First-principles data

AgCsO [I4/mmm] | LDA | volume 25.2 A^3/atom; vs experiment: volume 26.96 Å³/atom (diffraction)
PtNiSi2 [Pmc21], +2.4% uniaxial strain along [010] | GGA-PBEsol | volume 13.4 A^3/atom
Li2TaNbO6 [C2], +0.5% uniaxial strain along [001] | HSE06@PBE | calculated band-gap energy 5.77 eV
GaScO3 [P63/mmc], +1% biaxial strain in the (0001) plane | GGA-PBEsol | effective mass of electrons 0.37 m0
Al3In2As5 [C2] | GGA-PBE | lattice parameter a 13.17 Å | lattice parameter b 5.905 Å | unit-cell edge length c 9.313 Å | D_calc 4.433 g/cm³ | avg. NN distance r_NN 2.518 Å | conventional-cell β 134.9 deg
LaYAl2O6 [P4/mmm], at 1.5 GPa | BLYP | volume 10.9 A^3/atom
GaAl3B2N6 [P1], on the lattice of Al3InB2N6 | GGA-PBEsol | avg. NN distance r_NN 1.725 Å | average nearest-neighbor distance at the 4-coordinate Ga site 1.978 Å
cubic LaTiO3 [Pm-3m] | GGA-PBE | electronic DOS in a window of about ±0.2 eV centered on the Fermi energy 0.417 states/eV per atom